Calculated properties

| formula | space group | case | measured | theory | result |
|---|---|---|---|---|---|
| Sm2ZnGa | No. 123 | - | - | PBEsol | density 7.610 g/cm³; mean distance to the nearest neighbour 3.133 Å; lattice constant a 3.620 Å; lattice constant c 7.256 Å; mean distance from the Ga site to its 14 nearest neighbours 3.341 Å |
| cubic YOF | No. 216 | - | - | PBEsol | lowest optical phonon at the zone centre (negative if imaginary) 265.7 cm⁻¹; mean lattice thermal conductivity at 300 K 13.17 W/(m K); mean lattice thermal conductivity at 300 K with a single isotope of each element 13.17 W/(m K) |
| Sc2Se3 | R-3m | - | - | r2SCAN+rVV10 | hole mass (harmonic mean over directions) 0.733 m_e |
| IrGe | No. 62 | - | volume = 15.37 Å³/atom (diffraction) | PET-OMat-S (machine-learned potential) | volume 16.0 Å³ per atom |
| Cd2HgZnTeSe2S | No. 6 | - | - | SevenNet-l3i5 (machine-learned potential) | volume 28.9 Å³ per atom |
| In3Ga2P2Sb3 | No. 160 | - | - | LDA | formation energy -0.10 eV per atom |
| CaZnOS | No. 186 | uniaxial strain ∥ [11-20]: -1.5% | CaZnOS (P63mc): optical gap = 4.5 eV (the peak of the host exciton's band, not its onset, at 10 K, by luminescence excitation spectroscopy, on a powder) | HSE06 | computed smallest direct gap 4.030 eV |
| BaSn2Te3 | No. 164 | - | - | rVV10+SOC | volume 37.3 Å³ per atom |
| AgGaSeTe | No. 24 | - | - | r2SCAN | computed band gap 0.79 eV |
| L12 TaRh3 | No. 221 | - | - | PBEsol | density of states within about 0.2 eV of the Fermi level 0.517 states/eV per atom; mean Fermi velocity 5.390 10⁵ m/s |
| rock-salt MgSe | Fm-3m | -1% biaxial strain in the (001) plane | unstrained MgSe (zinc blende, F-43m): band gap = 4.05 eV (300 K) | QSGW | computed band gap 3.55 eV |
| MoSi2-type Ti2Pd | - | -4.5% (100) biaxial strain, out-of-plane dimension fixed | - | PBEsol | lowest optical phonon at the zone centre (negative if imaginary) 186.6 cm⁻¹ |